{"compound": "zirconium telluride Zr19Te20", "space_group": "Pm, #6", "method": "r2SCAN meta-GGA", "volume [Å³ per atom]": 25.0}
{"compound": "GaTi2GeC", "space_group": "Pnma, #62", "method": "r2SCAN meta-GGA", "volume [Å³ per atom]": 14.7}
{"compound": "vanadium manganese arsenide V2Mn3As3", "space_group": "P63/mcm, #193", "system": "(10-10) face", "method": "r²SCAN+rVV10", "work function [eV]": 3.99}
{"compound": "(010)-oriented HgAg2GeS4 surface", "space_group": "Pc, #7", "method": "r2SCAN meta-GGA", "surface energy [J/m²]": 0.19}
{"compound": "PbGe2O6", "space_group": "P-31m", "method": "r2SCAN meta-GGA", "density [g/cm³]": 7.67, "cohesive energy [eV/atom]": 4.61}
{"compound": "(010)-oriented FeW4N70Br surface", "space_group": "P1, #1", "method": "r²SCAN+rVV10", "remark": "perhaps lowered by a distortion", "surface energy [J/m²]": 0.17}
{"compound": "(10-1)-oriented Nb11MnAs2Te14 surface", "space_group": "Pm, #6", "method": "r2SCAN meta-GGA", "surface energy [J/m²]": 0.50}
{"compound": "lead tin telluride PbSn7Te8", "space_group": "Pmmm, #47", "method": "HSE06 hybrid DFT", "remark": "without spin-orbit coupling", "computed band gap [eV]": 0.21}
{"compound": "ordered Mg0.25Zn0.75O", "space_group": "Cm, #8", "method": "r2SCAN meta-GGA", "density [g/cm³]": 5.00, "energy above competing phases [meV/atom]": 25, "cohesive energy [eV/atom]": 4.13}
{"compound": "Th-Ga compound ThGa2", "space_group": "P6/mmm, #191", "system": "no spin", "method": "r²SCAN+rVV10", "formation energy [eV per atom]": -0.74, "lab value": "ThGa2 (I41/amd): formation enthalpy -165.3 kJ/mol (298.15 K, high-temperature gallium solution calorimetry)"}
{"compound": "cubic perovskite BaLiH3", "method": "r2SCAN meta-GGA", "bulk modulus [GPa]": 39}
{"compound": "ZnBaOTe", "space_group": "Cmcm, #63", "method": "r2SCAN meta-GGA", "magnetic moment [μB per atom]": 0.00}
{"compound": "Tl4AlBr3Cl4", "space_group": "P63", "system": "(12-30) surface", "method": "r²SCAN+rVV10", "surface energy [J/m²]": 0.18}
{"compound": "RbScTe2", "space_group": "R-3m", "system": "(10-11) surface", "method": "r²SCAN+rVV10", "surface energy [J/m²]": 0.45}
{"compound": "hafnium cobalt silicide HfCo4Si2", "space_group": "P42/mnm, #136", "method": "r2SCAN meta-GGA", "density [g/cm³]": 8.97, "energy above competing phases [meV/atom]": 79, "cohesive energy [eV/atom]": 5.40, "states at Fermi level [per eV per atom]": 0.71}
{"compound": "orthorhombic TiLa2O5", "method": "r2SCAN meta-GGA", "formation energy [eV per atom]": -3.68}